Simulation summary

| Crystal | Space group | System | Method | Remark | Result | measured |
|---|---|---|---|---|---|---|
| klockmannite CuSe | P63/mmc | +1% uniaxial strain along [0001] | PBE+D4 | - | density of states within about 0.4 eV of the Fermi level 0.332 states/eV per atom | - |
| niobium molybdenum selenide NbMo₃Se₈ | Pmm2 | uniaxially strained by -3% along [001] | GFN1-xTB (tight binding) | doubtful: it relaxed to a cell whose proportions differ from the given one's by over 8% | density of states within about 0.4 eV of the Fermi level 0.323 states/eV per atom; energy relative to the unstrained cell 6.837 meV/atom; uniaxial stress, positive in tension -3.873 GPa | - |
| Al₃B₅N₈ | P3m1 | - | LDA | - | density of states within about 0.4 eV of the Fermi level 0.191 states/eV per atom | - |
| La-Ni compound La₇Ni₃ | P6₃mc | biaxially strained by +1% in the (101̄0) plane | WC | - | density of states within about 0.4 eV of the Fermi level 1.171 states/eV per atom | - |
| copper nickel selenide Cu₂NiSe₃ | P6̄m2 | at a pressure of 3 GPa | GGA-PBEsol | - | density of states within about 0.4 eV of the Fermi level 0.665 states/eV per atom | - |
| barium iron nitride Ba₃FeN₃ | P6₃/m | - | GGA-PBEsol | - | density of states within about 0.4 eV of the Fermi level 0.343 states/eV per atom; largest spin moment on one atom 1.446 μB | - |
| MoWAl2N4 | P3m1 | - | GGA-PBEsol | - | density of states within about 0.4 eV of the Fermi level 0.582 states/eV per atom | - |
| aluminum hafnium zirconium carbide Al₄HfZrC₅ | R3m | - | LDA | - | density of states within about 0.4 eV of the Fermi level 0.158 states/eV per atom | - |
| GeSi2C2Sn | P3m1 | - | SCAN | - | density of states within about 0.4 eV of the Fermi level 0.095 states/eV per atom | - |
| AlB₃As₄ | Imm2 | - | LAK | - | density of states within about 0.4 eV of the Fermi level 0.130 states/eV per atom | - |
| copper aluminum chromium sulfide CuAlCr₄S₈ | F4̄3m | at a pressure of 8 GPa | GGA-PBE | - | density of states within about 0.4 eV of the Fermi level 0.125 states/eV per atom; spin polarisation near the Fermi level 25.63 %; largest spin moment on one atom 2.888 μB | CuAlCr4S8 (F-43m) at ambient pressure: ordered moment = 2.2 μB (for Cr, 2 K, powder neutron diffraction) |
| YAlB₂N₄ | P3m1 | - | r2SCAN+rVV10 | - | density of states within about 0.4 eV of the Fermi level 0.319 states/eV per atom | - |